Crystal	Symmetry	System	experimental value	Method	Remark	Result
Y6AlSnC2	Fm-3m	-	-	DFT-r2SCAN	-	atomic volume 23.3 Å³ per atom
Rb3ScCl6	R-3	-	Rb3ScCl6 (Fm-3m): volume = 30.52 Å³/atom (293 K, diffraction)	DFT-r2SCAN	-	atomic volume 33.1 Å³ per atom
Al3BP3As	Pmm2	ε_biax = -1% in the (001) plane	-	ωB97X	-	computed smallest direct gap 6.149 eV
CuGa3P2Te2	P-4m2	-	-	MACE-MPA-0 (machine-learned potential)	-	formation energy per atom -0.35 eV per atom
Ti6PtAg	Pm-3	-	-	mBEEF	-	formation energy per atom -0.39 eV per atom
MoN2F4	P-1	at p = 1 GPa	-	DFT-HSE06	-	computed VBM–CBM gap 2.13 eV
Ba2AuP	R3m	-	-	DFT-PBEsol	without LO-TO splitting	highest-frequency Γ mode without LO–TO splitting 203 cm⁻¹
BaAu2HfSe3S	P1	-	-	DFT-PBEsol	-	density ρ 7.594 g/cm^3; average nearest-neighbor distance 2.525 angstrom; lattice parameter along the a axis 6.267 angstrom; length of lattice vector b 6.592 angstrom; length of lattice vector c 6.653 angstrom; mean radius of the first coordination shell around the gold site 2.824 angstrom
SrZn2Ge2	C2/m	-	-	DFT-r2SCAN	-	lattice parameter along the a axis 6.243 angstrom; length of lattice vector b 6.172 angstrom; length of lattice vector c 6.053 angstrom; density ρ 5.971 g/cm^3; average nearest-neighbor distance 2.693 angstrom; lattice parameter β (conventional cell) 119.9 °
ordered Ga0.25Al0.75P0.5As0.5	Pmm2	at p = 1.5 GPa	-	DFT-r2SCAN	-	computed smallest direct gap 1.749 eV
CsNa2Au3Bi2	R-3m	-	-	optPBE-vdW	doubtful: it relaxed to a cell whose proportions differ from the given one's by over 8%	electron effective mass m* 0.16 m0
ScVB4	P6/mmm	-	-	LDA (VWN)	-	DOS within ~0.2 eV of E_F 0.204 states/eV per atom
HfAu4	I4/m	+1% uniaxial strain along [001]	-	DFT-HSE06	without LO-TO splitting	highest-frequency Γ mode without LO–TO splitting 139 cm⁻¹
Nb4V3Mo2	P-3m1	-	-	HISS	-	computed VBM–CBM gap 0.00 eV
Ge3S3Se2Te	P3m1	-	-	rVV10	-	bulk elastic modulus 38 GPa
CaPdAs	P-6m2	-	-	rMS-RPBEl	-	computed VBM–CBM gap 0.00 eV
Mg3Cd3Se5Te	P3m1	-	-	DFT-PBEsol	-	formation energy per atom -0.85 eV per atom
NbNiCuIn	F-43m	-	-	BLYP	-	bulk elastic modulus 149 GPa
Ti6W3Ni2Pd	Immm	-	-	DFT-r2SCAN	-	density ρ 9.907 g/cm^3; average nearest-neighbor distance 2.654 angstrom; lattice parameter along the a axis 4.379 angstrom; length of lattice vector b 6.196 angstrom; length of lattice vector c 13.13 angstrom; average distance between Ni and its 8 nearest neighbours 2.667 angstrom
ZnIn2SnN4	I-4	-	-	DFT (LDA)	-	atomic volume 14.1 Å³ per atom
Ti4B2PSe	P-6m2	-	-	MACE-MPA-0 (machine-learned potential)	-	formation energy per atom -0.85 eV per atom
Sr3AsP	Pmmn	-	-	rev-vdW-DF2	-	atomic volume 32.4 Å³ per atom
ordered Sn0.25Ge0.75S2	P-4	-	-	PET-MAD-S 1.6 (machine-learned potential)	-	VRH shear modulus G 14.60 GPa; VRH Young's modulus 36.13 GPa; C11 40.24 GPa; C12 2.75 GPa; C13 23.27 GPa; C33 42.29 GPa
LaNiBi2	P4/nmm	-	-	SevenNet-l3i5 (machine-learned potential)	-	atomic volume 26.5 Å³ per atom
Mg2ZnN2	I4/mmm	+2% uniaxial strain along [100]	-	DFT-r2SCAN	-	computed VBM–CBM gap 0.64 eV
BaAgIn6	P4/mmm	-	-	HISS+SOC	-	computed VBM–CBM gap 0.00 eV
CuInSiS4	I-4	-	-	DFT (LDA)	doubtful	orientationally averaged effective hole mass (harmonic average) 0.518 m0
RbK2TlI4	P2/m	-	-	DFT-PBEsol	-	VRH shear modulus G 5.98 GPa; VRH Young's modulus 15.57 GPa; Hill-averaged Poisson ratio 0.303; polycrystalline longitudinal sound velocity 2.257 km s⁻¹; aggregate shear-wave velocity V_S 1.200 km s⁻¹
ordered LaTlS0.5Se1.5	P3m1	fixed Y2Tl2SSe3 cell	-	DFT (LDA)	-	computed smallest direct gap 1.344 eV
PdAg3	Pm-3m	-	-	WC	doubtful	DOS within ~0.2 eV of E_F 0.264 states/eV per atom
RuB	P-6m2	-	-	DFT-HSE06	-	lowest zone-centre optic mode frequency (negative when imaginary) 543.5 cm⁻¹
K3GaP2O8	C2/m	-	-	DFT (LDA)	-	electron effective mass m* 0.54 m0